intermetallic LuAu₄In [#65] by HSE03 -> average volume per atom 19 Å³ per atom
Pb₂Hg₃Te₅ (lead mercury telluride) [#119], on the lattice of Cd2Hg3Te5 by r2SCAN0 -> computed Eg 1.5 eV
SrMgCuSi2 [I-4m2], on the lattice of SrMgAuSi2 by r2SCAN -> ρph(300 K) in the ab plane 14.10 μΩ cm, phonon contribution to the c-axis resistivity at 300 K 16.45 μΩ cm, λep 0.230, mean free path of electrons at 300 K 15.06 nm
intermetallic MgSc₂Pd₃ [#123], at 2.5 GPa by PBEsol (remark: doubtful) -> density of states N(E) averaged over approximately EF ± 0.2 eV 0.483 states/eV per atom
Lu2Sc2S4BrCl3 [Fmm2] by r2SCAN+D3(BJ) -> Γ-point frequency of the computational cell's topmost phonon branch 358.6 cm^-1, mixing enthalpy with respect to Pmm2 LuScS₂Br₂ and Pmm2 LuScS₂Cl₂ 3.075 meV/atom
Ge₂NbSb₂Zr [#99] by rev-vdW-DF2 -> stiffness matrix element C33 215.6 GPa, stiffness matrix element C44 76.08 GPa, polycrystalline Poisson's ratio ν (Hill average) 0.208, longitudinal wave velocity of the polycrystalline aggregate 5.190 km s⁻¹, transverse sound velocity vt of the polycrystalline aggregate 3.150 km s⁻¹, Debye temperature (elastic) 377.1 K
Ti₂FeB₆ (titanium iron boride) [#166] by vdW-DF-cx -> density of states N(E) averaged over approximately EF ± 0.2 eV 0.501 states/eV per atom, spin polarization near the Fermi level 21.42 %, maximum site-projected spin moment 2.129 μB
CaO₈P₂Zr [#164] by SCAN -> enthalpy of formation -3.1 eV atom⁻¹
BaPdO₃ (barium palladium oxide) [#194] by LDA (VWN) -> computed Eg 1.3 eV
HfTiSe2Te2 [Pm], on the lattice of HfZrSe2Te2 by r2SCAN+D3(BJ) (remark: without LO-TO splitting) -> highest optical phonon frequency at Γ 252 cm^-1
Ti₆O (titanium oxide) [#162], +3.6% uniaxial strain along [0001] by HSE06 -> computed Eg 0.0 eV
Mg₄OSb₂ [#139] by MS-PBEl -> conduction-band effective mass 0.24 m_0
ordered Ga₀.₇₅Al₀.₂₅N [#121], +2.4% biaxial strain in the (001) plane by r2SCAN -> energy difference ΔE with respect to the unstrained lattice 10.32 meV/atom, mean biaxial stress (tension positive) 6.123 GPa
ScYS3 [R3c] by BLYP -> conduction-band effective mass 1.22 m_0
TiPtS2Te2 [P3m1] by r2SCAN+SOC -> computed Eg 0.0 eV
Zr2HfNbSe8 [C2/m], +2% biaxial strain in the (100) plane by r2SCAN+rVV10 -> lowest optical-branch frequency at the BZ center (negative for an imaginary mode) 58.65 cm^-1
S₂Se₅TeZr₄ [#156] by r2SCAN (remark: doubtful: it includes the strain energy of another functional's geometry) -> enthalpy of formation -1.6 eV atom⁻¹
LuRhH₆ (lutetium rhodium hydride) [#166] by PBEsol -> lowest optical-branch frequency at the BZ center (negative for an imaginary mode) 59.38 cm^-1
ScGaAl₂N₄ (scandium gallium aluminum nitride) [#156], -1.5% uniaxial strain along [0001] by PBEsol on HSE06 bands+SOC -> orientation-averaged electron mobility at 300 K 45.22 cm² V⁻¹ s⁻¹, electron mobility along the stress direction at 300 K 0.167 cm² V⁻¹ s⁻¹, mean electron mobility transverse to the applied stress at 300 K 67.75 cm² V⁻¹ s⁻¹, p-type carrier mobility at 300 K (orientational average) 18.57 cm² V⁻¹ s⁻¹, hole mobility parallel to the applied stress at 300 K 0.088 cm² V⁻¹ s⁻¹, μp (⊥ stress, avg., 300 K) 27.81 cm² V⁻¹ s⁻¹
Sc₆WO₁₂ (scandium tungsten oxide) [#148] by HISS -> average volume per atom 11 Å³ per atom [experimental value: volume = 11.66 Å³/atom (diffraction)]
Mg5Se3Te2 [Imm2] by HSE06 -> enthalpy of formation -1.2 eV atom⁻¹
YVO₄ (yttrium vanadium oxide) [#141], at 6 GPa by PBEsol -> average volume per atom 13 Å³ per atom [experimental value: YVO4 (I41/amd) at ambient pressure: volume = 13.28 Å³/atom (diffraction)]
CsSrInI6 [P312] by r2SCAN -> cell length a 8.098 Å, lattice parameter c 8.456 Å, theoretical density 3.793 g cm⁻³, ⟨dNN⟩ 3.090 Å
Fe4Al3Si [P4/mmm] by PBEsol -> average volume per atom 11 Å³ per atom